DFT results

Task: estimate the DFT (r2SCAN) result for AlIn3N4 in P-43m.
Answer: volume 14.1 Å³ per atom

Task: estimate the DFT-PBEsol result for Sr2MgAl3 in Cm.
Answer: volume 26.0 Å³ per atom
Experiment gives Sr2MgAl3 (P63/mmc) a volume of 29.69 Å³/atom (293 K, diffraction).

Q: What does EAM (force field) give for TiMo in Amm2?
A: The volume is 16.6 Å³ per atom.

Task: estimate the hybrid DFT (HSE06) result for Hf5Al2 in C2/m (external pressure of 6 GPa).
Answer: volume 19.6 Å³ per atom

Q: What does r²SCAN+rVV10 give for GeAs2Te4 in R-3m (-3.6% uniaxial strain along [1-100])?
A: The volume is 27.4 Å³ per atom.

Q: What does DFT-PBEsol give for Sc4As3S in Cmmm (-1% biaxial strain in the (001) plane)?
A: The volume is 18.9 Å³ per atom.

Q: What does DFT-PBEsol give for TiV2WN4 in P3m1?
A: The volume is 9.1 Å³ per atom.

Q: What does hybrid DFT (HSE06) give for Ag2HgGeTe4 in I-42m (+0.5% biaxial strain in the (100) plane)?
A: The volume is 32.5 Å³ per atom.